First-principles data

We ran PBE+D3 on the orthorhombic magnesium germanium nitride (010) surface (13.3-Å-thick slab) and found that its calculated direct gap E_g,dir is 2.299 eV. Measurements on MgGeN2 (Pna21) find a band gap of 4.28 eV (film, optical transmittance).
We ran PBE+D3(BJ) on the CsGaS2-mC16 (001) surface (C2/c) (8.3-Å-thick slab) and found that its calculated direct gap E_g,dir is 2.582 eV.